PrPO4 (P21/c): theory against experiment

Shear modulus: calculated: r²SCAN 60.2 GPa | experiment: 64 GPa (polycrystal)
Young's modulus: calculated: r²SCAN 155 GPa | experiment: 164 GPa (polycrystal)
Lattice thermal conductivity at 300 K: calculated: r²SCAN 3.8 W/(m K) | experiment: 3.4 W/(m K) (thermal conductivity, polycrystal, 323 K)